First-principles data

We ran GGA-PBEsol on the indium gallium phosphide InGa6P7 [I-4m2, no. 119] (+1% biaxial strain in the (110) plane) and found that its computed band-gap energy is 1.30 eV.

We ran SG4 on BiSn2SbSe2S3 [Cm, no. 8] and found that its computed band-gap energy is 0.00 eV.

When C5H6N2O4 [P-1] (at 1.5 GPa) is calculated with r²SCAN+D3(BJ), the computed band-gap energy is 3.53 eV.

We ran GLLB-SC on Sn2Cd6S7Se [P3m1] and found that its computed band-gap energy is 1.97 eV.

We ran HSE on the thallium manganese tin fluoride Tl4MnSnF12 [R-3m, no. 166] and found that its computed band-gap energy is 3.47 eV.

When C20H18F2N2O4 [P-1, no. 2] is calculated with HISS, the computed band-gap energy is 2.51 eV.

We ran LDA on CoPdSi2 [P4mm] and found that its computed band-gap energy is 0.00 eV.

When the Mg-Lu-Al compound Mg3Lu4Al [P4/mmm, no. 123] (+1.2% biaxial strain in the (001) plane) is calculated with r²SCAN, the computed band-gap energy is 0.00 eV.

We ran r²SCAN on Tl5Br4I [C2/m] (-1.5% biaxial strain in the (001) plane) and found that its computed band-gap energy is 2.31 eV.

We ran r²SCANh on zircon scandium vanadate (-1.2% uniaxial strain along [001]) and found that its computed band-gap energy is 3.99 eV. When unstrained ScVO4 (I41/amd) is measured, the optical gap is 3.49 eV (77 K, lowest band of the luminescence excitation spectrum).

When Sr5N2Se2 [C2/m, no. 12] is calculated with HSE, the computed band-gap energy is 1.54 eV.

We ran HSE on the calcium strontium aluminum arsenide Ca2SrAl2As4 [C2/m, no. 12] (+4.5% shear strain between [001] and [010]) (remark: doubtful: the run may have ended in a false, metastable or unconverged electronic or spin state) and found that its computed band-gap energy is 0.53 eV.

We ran LDA on the zinc gallium aluminum sulfide ZnGaAlS4 [I-4, no. 82] and found that its computed band-gap energy is 2.88 eV.

When TaW6Co [P4/mmm] is calculated with HSE, the computed band-gap energy is 0.00 eV.

We ran HISS on the Co-Ag compound CoAg7 [I4/mmm, no. 139] and found that its computed band-gap energy is 0.00 eV.

When Pd2AuTe6 [P-31m] (-2.4% biaxial strain in the (0001) plane) is calculated with r²SCAN-L, the computed band-gap energy is 0.00 eV.

When C4H9NO2Se [P-1, no. 2] (-1% uniaxial strain along [010]) is calculated with HSE06+D3(BJ), the computed band-gap energy is 5.10 eV.

When the Ag-Au-Zn compound Ag4Au5Zn [P2/m, no. 10] (+1% uniaxial strain along [100], other dimensions held) is calculated with HSE03+SOC, the computed band-gap energy is 0.00 eV.

We ran HSE06+D3 on carbon tetraiodide [I-42m, no. 121] (-1.6% uniaxial strain along [110]) and found that its computed band-gap energy is 2.20 eV.

When C10H8BCl2N2 [P-1] (at 2 GPa) is calculated with r²SCAN0, the computed band-gap energy is 1.00 eV.

When Mo3GeSi5 [I4mm, no. 107] (+2% biaxial strain in the (110) plane) is calculated with PBEsol+DMFT, the computed band-gap energy is 0.00 eV.

We ran GGA-PBEsol on a two-dimensional crystal of MoWS3Te and found that its computed band-gap energy is 1.45 eV.

We ran HSE12 on C8H18N2Te4 [C2/m, no. 12] (+0.75% biaxial strain in the (100) plane) and found that its computed band-gap energy is 1.54 eV.

When the rhenium tungsten oxide ReW3O12 [Im-3m, no. 229] (on the lattice of U3ReO12) is calculated with GGA-PBEsol, the computed band-gap energy is 0.00 eV.